Calculated properties

At the SCAN level, RbAgSe (space group P63/mmc) shows a volume of 29.5 Å3/atom.
According to r2SCAN, alpha-Si3N4 has a volume of 10.4 Å3/atom. When it is measured, the volume is 10.49 Å³/atom (diffraction).
According to vdW-DF3-opt1, Sn3Ge2S10 (space group P-3m1) (-1.6% biaxial strain in the (0001) plane) has a volume of 21.0 Å3/atom.
According to PET-OMat-S (machine-learned potential), ordered SrRu2Si1.5Ge0.5 (space group Amm2) has a volume of 18.8 Å3/atom.
According to PBEsol, ZrTiAg (space group I4mm) has a volume of 18.6 Å3/atom.
According to PBEsol, MgCdZn4O6 (space group Pmm2) has a volume of 12.4 Å3/atom.
According to r2SCAN, InAl2Sb3 (space group Pmn21) has a volume of 31.3 Å3/atom.
According to AM05, SrPtP (space group P-6m2) has a volume of 21.6 Å3/atom.
At the r2SCAN+rVV10 level, ordered Ta2Ge0.5Si0.5 (space group I422) shows a volume of 16.3 Å3/atom.
At the optB88-vdW level, HfS2 (space group R-3m) shows a volume of 22.3 Å3/atom.
At the HSE06 level, Ba2CuO3 (space group Immm) shows a volume of 17.0 Å3/atom.
At the PBEsol level, ilmenite-type ZnGeO3 (space group R-3) shows a volume of 9.9 Å3/atom.
According to vdW-DF-cx, Au3Si (space group Pm-3m) has a volume of 16.8 Å3/atom.
At the PBEsol level, CdB2O4 (space group Cccm) shows a volume of 9.4 Å3/atom.
At the r2SCAN level, AlGaS2Te (space group Cc) shows a volume of 25.9 Å3/atom.
According to PBEsol, In3YSb2S6 (space group Cm) has a volume of 24.8 Å3/atom.